{"formula": "nickelous oxide", "sg": "#136", "experimental value": "NiO (Fm-3m): volume = 9.11 Å³/atom (diffraction)", "xc": "WC", "atomic volume [Å³ per atom]": 10.9}